DFT results

Within PW91, ordered PtRuGe0.5Si1.5 [Pm, #6] (remark: doubtful: it includes the strain energy of another functional's geometry) is found to have a formation energy from the elements of -0.56 eV per atom.
Within PET-OMat-S (machine-learned potential), Cd5S2Se2Te [R-3m] is found to have a formation energy from the elements of -0.43 eV per atom.
Cs5RbCl6 [P2/m, #10] was studied in PBE, where its formation energy from the elements equals -1.96 eV per atom.
Within MACE-MPA-0 (machine-learned potential), PtPd3GeSi3 [Pm, #6] is found to have a formation energy from the elements of -0.56 eV per atom.
Within PBEsol, Li4AgInPb2 [R-3m, #166] is found to have a formation energy from the elements of -0.28 eV per atom.
low-cristobalite AlPO4 [C2221] was studied in PBEsol, where its formation energy from the elements equals -2.73 eV per atom. Experimentally, AlPO4 (phase not stated) has a formation enthalpy of -1733.8 kJ/mol (single crystal, 298 K).
GeZrCSn [P3m1, #156] was studied in LDA (remark: doubtful: it includes the strain energy of another functional's geometry), where its formation energy from the elements equals 0.41 eV per atom.
Within PBE, InFeCrO4 [R3m, #160] is found to have a formation energy from the elements of -1.44 eV per atom.
Ni6BSi2 [P-62m, #189] was studied in PBEsol, where its formation energy from the elements equals -0.54 eV per atom.
Within PET-OMat-S (machine-learned potential), W6CdPbSe6 [P-6] is found to have a formation energy from the elements of -0.17 eV per atom.
Within vdW-DF-cx, RuCoPtNi [Pmmm, #47] is found to have a formation energy from the elements of 0.10 eV per atom.
SiSbI [P3m1, #156] was studied in rev-vdW-DF2, where its formation energy from the elements equals 0.05 eV per atom.
Bi2GaTlO6 [P-6m2] was studied in PBEsol, where its formation energy from the elements equals -1.23 eV per atom.
GaSbTe3 [R3m, #160] was studied in PBE+D3(BJ), where its formation energy from the elements equals -0.14 eV per atom.
LaNbN2Br2 [Pmm2, #25] was studied in SCAN (remark: doubtful: it includes the strain energy of another functional's geometry), where its formation energy from the elements equals -1.54 eV per atom.
Within PBE, ordered Cd0.5Mg0.5S0.5Se0.5 [P3m1, #156] is found to have a formation energy from the elements of -0.98 eV per atom.
Ti4Fe2O [C2/m, #12] was studied in r²SCAN (remark: doubtful: it includes the strain energy of another functional's geometry), where its formation energy from the elements equals -0.69 eV per atom.
Within PBEsol, 6H-zinc sulfide (initial space group P63mc, form 2) (remark: doubtful: it includes the strain energy of another functional's geometry) is found to have a formation energy from the elements of -0.81 eV per atom. In experiments on ZnS (phase not stated), the formation enthalpy is -206 kJ/mol (298 K).
Mo6Cu7 [R-3m, #166] was studied in MACE-MPA-0 (machine-learned potential), where its formation energy from the elements equals 0.18 eV per atom.
β-sodium disulfide was studied in PET-OMAD-S (machine-learned potential), where its formation energy from the elements equals -0.85 eV per atom. Experiment gives it a formation enthalpy of -398 kJ/mol for Na2S2, or -1.03 eV/atom (powder, 298.15 K, experimental value quoted from the National Bureau of Standards tables).
gallium selenide [Fm-3m, #225] was studied in PBE+D4, where its formation energy from the elements equals -0.40 eV per atom. Experiment gives GaSe (phase not stated) a formation enthalpy of -38 kcal/mol (298 K).
triiron tetraselenide [C2/m, #12] (ferromagnetic) was studied in LDA (remark: doubtful: it includes the strain energy of another functional's geometry), where its formation energy from the elements equals -0.34 eV per atom. Experiment gives Fe3Se4 (C2/m) a formation enthalpy of -235 kJ/mol (powder, 298.15 K, assessed thermochemical data).
MgGeO2 [P4mm, #99] was studied in revTPSS (remark: doubtful: it includes the strain energy of another functional's geometry), where its formation energy from the elements equals -1.68 eV per atom.
Within PBE, Ag4Pd [Ccce, #68] is found to have a formation energy from the elements of 0.21 eV per atom.
Within RPBE, ZnTe [P63mc] (remark: doubtful: it includes the strain energy of another functional's geometry) is found to have a formation energy from the elements of -0.47 eV per atom. Experiment gives ZnTe (F-43m) a formation enthalpy of -119 kJ/mol (at 298 K).
Within PET-OMat-S (machine-learned potential), YAsSe2Te2 [P-6m2] (remark: doubtful: it includes the strain energy of another functional's geometry) is found to have a formation energy from the elements of -0.54 eV per atom.
CoRu3GeSi3 [Pm, #6] was studied in r²SCAN (remark: doubtful: it includes the strain energy of another functional's geometry), where its formation energy from the elements equals -0.43 eV per atom.
GaAl6SbAs6 [Cm] was studied in rSCAN (remark: doubtful: it includes the strain energy of another functional's geometry), where its formation energy from the elements equals -0.56 eV per atom.
Zr2SiN3 [P-3m1, #164] was studied in MACE-MPA-0 (machine-learned potential), where its formation energy from the elements equals -1.07 eV per atom.
Pb2ZrTiO6 [Amm2] was studied in PBE, where its formation energy from the elements equals -2.41 eV per atom.
Within PET-OMat-S (machine-learned potential), ordered PtGe0.5Si0.5 [Cm, #8] is found to have a formation energy from the elements of -0.56 eV per atom.
Within PBE, ordered Ga0.375Al0.625N [Cm, #8] (remark: doubtful: it includes the strain energy of another functional's geometry) is found to have a formation energy from the elements of -1.17 eV per atom.